- SnV (P213): BEEF-vdW mean density of states in a window of roughly ±0.2 eV centred on EF 0.774 states/eV per atom
- PuRh3 (Pm-3m): r²SCAN mean atomic volume 16 A^3/atom [experimental value: volume 16.11 Å³/atom (diffraction)]
- PtPd3Ge2Si2 (P4mm): PET-OMat-S (machine-learned potential) lowest zone-center optical phonon frequency (negative if imaginary) 64.76 cm-1
- In2LaMgPd4 (R-3m): MACE-MPA-0 (machine-learned potential) elastic stiffness constant C44 23.89 GPa, ν_VRH 0.356, polycrystalline P-wave velocity 3.572 km/s, speed of sound (shear waves, polycrystal) 1.691 km/s, elastic-constant Debye temperature TD 208.7 K
- RhAgNiAl5 (P3m1), at 4 GPa: optB88-vdW mean density of states in a window of roughly ±0.2 eV centred on EF 0.226 states/eV per atom
- C13H16Ru (P212121), at 8 GPa: HSE06+D3 longest C bond length in the first coordination shell 1.477 Å, ΔV/V -23.15 %
- rhombohedral elemental sulfur (R-3), (11-20) in-plane biaxial strain of -0.75%: DD-r2SCANH calculated band gap Eg 4.0 eV [experimental value: unstrained S (Fddd): band gap 2.5 eV]
- CdPdSr2 (P4/mmm): PET-MAD-S 1.6 (machine-learned potential) B0 36 GPa
- CO2 (P42/mnm), at 1 GPa: LDA effective mass of electrons 0.84 m_e
- Ba2AuP (R3m): PBEsol isotropic shear modulus μ (Hill approximation) 13.75 GPa, Hill Young's modulus EH 35.64 GPa, elastic stiffness constant C11 46.13 GPa, elastic stiffness constant C12 22.33 GPa, elastic stiffness constant C13 19.71 GPa
- YPd6Sb (P4/mmm), +2.4% uniaxial strain along [001], other dimensions held: r²SCAN calculated band gap Eg 0.0 eV
- LaSeH (P-6m2): MACE-MPA-0+D3(BJ) (machine-learned potential) mean atomic volume 19 A^3/atom
- Co3NiSi4Ta2 (P-4m2): PBEsol (remark: doubtful) mean density of states in a window of roughly ±0.2 eV centred on EF 0.514 states/eV per atom
- CaTaNO2 (P4mm): PBEsol elastic stiffness constant C33 101.3 GPa, elastic stiffness constant C44 58.44 GPa, ν_VRH 0.298, polycrystalline P-wave velocity 5.455 km/s, speed of sound (shear waves, polycrystal) 2.929 km/s, elastic-constant Debye temperature TD 413.5 K
- CS2 (Pbcn), at 0.5 GPa: optB88-vdW (remark: doubtful) effective mass of electrons 1.24 m_e
- Au2GaMg2 (Immm): r²SCAN mean density of states in a window of roughly ±0.2 eV centred on EF 0.260 states/eV per atom